formula & symmetry & case & method & result & measured \\
\hline
PbHfO3 & R3c & - & HSE06 & calculated band gap 4.2 eV & PbHfO3 (perovskite, Pbam): band gap = 3.4 eV (optical measurement) \\
CsZnSb & #187 & - & r2SCAN+rVV10 & calculated band gap 0.8 eV & - \\
LaRhGeSi & #63 & - & PBEsol with the coupling to phonons & Sommerfeld coefficient γ 7.00 mJ/(mol K²) & - \\
YNiAl & #189 & - & r2SCAN & density 5.35 g/cm³; energy above competing phases 8 meV/atom; cohesive energy 4.71 eV/atom; states at Fermi level 0.78 per eV per atom & - \\
ScRu2Si2 & I4/mmm & - & r2SCAN & formation energy -0.8 eV per atom & - \\
Ca2HfTiO6 & #146 & - & mBJ & calculated excess of the least direct gap over the band gap in mBJ 0.01 eV & - \\
LiWH4 & #141 & element: H & PET-MAD, harmonic, on a structure that the potential relaxed and DFT didn't & lowest optical phonon at Γ (negative if imaginary) by a learned potential 131 cm⁻¹; highest phonon at Γ without the LO shift by a learned potential 1702 cm⁻¹; lowest phonon among the waves that double the cell (negative if imaginary) by a learned potential 85 cm⁻¹; most imaginary phonon (negative, or 0 if there is none) by a learned potential 0 cm⁻¹; top of the phonon spectrum by a learned potential 1702 cm⁻¹; mean phonon frequency by a learned potential 898 cm⁻¹ & - \\
Sn3SbP4 & #221 & - & r2SCAN & magnetic moment 0.0 μB per atom & - \\
NaSrMoN3 & Pna21 & - & r2SCAN & volume 17 Å³ per atom & - \\
SrAg2Ge2 & #139 & - & PBEsol & phonon-limited resistivity at 300 K along the best direction 8.16 μΩ cm; ratio of the highest to the lowest resistivity by direction 1.89; phonon-limited resistivity at 77 K by Ziman's formula 2.19 μΩ cm; rise of the phonon-limited resistivity with temperature at 300 K 0.35 % per K; Drude lifetime of the electrons at 300 K 13.7 fs; plasma energy in PBEsol 5.48 eV & - \\
ScNbB4 & #191 & - & PBEsol & resistivity at 300 K of a square wire 8 nm wide 23.2 μΩ cm & - \\
ZrNbSi & #139 & - & r2SCAN & magnetic moment 0.0 μB per atom & - \\
Nb8MoC8 & #162 & - & PBEsol & density 7.92 g/cm³; states at Fermi level 0.50 per eV per atom & - \\
BiPSeS3 & #2 & - & PBEsol, on the structure from r2SCAN+D4 & electronic permittivity in PBEsol 7.7 & - \\
PbSnS2 & #11 & - & r2SCAN, of the electrons alone & birefringence 0.266; refractive index 3.475 & - \\
Li5Ba & P6/mmm & - & r2SCAN & density 1.59 g/cm³; cohesive energy 1.64 eV/atom & - \\
TaNbS4 & #164 & - & r2SCAN & magnetic moment 0.0 μB per atom & - \\
CaPdSb & #62 & - & r2SCAN+rVV10, from the Fermi surface & mean plasma frequency 3.81 eV & - \\
Cs2PtP2 & #63 & - & r2SCAN & density 5.37 g/cm³; energy above competing phases -23 meV/atom; cohesive energy 3.45 eV/atom & - \\
YCuCl & #164 & - & r2SCAN, for the best-conducting or the mean polarisation & energy of the lowest plasmon for the best-conducting or the mean polarisation 2.28 eV & - \\
NaLiSi2C4 & #156 & - & r2SCAN & formation energy 0.3 eV per atom & - \\
ThIr2Ge2 & P4/nmm & - & r2SCAN & magnetic moment 0.0 μB per atom & - \\
NaGa2Al2 & #139 & - & LDA & density 3.84 g/cm³; states at Fermi level 0.19 per eV per atom & - \\
Ga2Te3 & Cc & - & r2SCAN with independent particles and HSE06's gap & electronic permittivity by independent particles 9.35; spread of the onset of absorption between polarisations 0.32 eV; limiting solar efficiency of a film 500 nm thick 22.1 %; absorption coefficient at 589 nm 10.59 per μm & - \\
ScB2C & R-3m & - & r2SCAN & magnetic moment 0.0 μB per atom & - \\
TiGe2O6 & #5 & - & r2SCAN & static dielectric constant 6 & - \\
LiGaN & #164 & - & HSE06 & magnetic moment 0.0 μB per atom & - \\
PaRuSn & #62 & - & r2SCAN & magnetic moment 0.0 μB per atom & - \\
Hg2Ta3S6 & #38 & - & r2SCAN+rVV10 & least plasma energy over polarisations 0.92 eV; share of sunlight that a flat surface absorbs 66 %; plasmonic quality −ε1/ε2 at 633 nm 0.00; reflectance at 633 nm 16 % & - \\
vanadium dioxide fluoride (VO2F) & #7 & treated as non-magnetic & r2SCAN & formation energy -2.6 eV per atom & - \\
LaRhSe & #216 & - & r2SCAN+rVV10 & magnetic moment 0.0 μB per atom & - \\
Cs2Ni3Se4 & Fmmm & - & HSE06 & calculated least direct gap 2.33 eV & - \\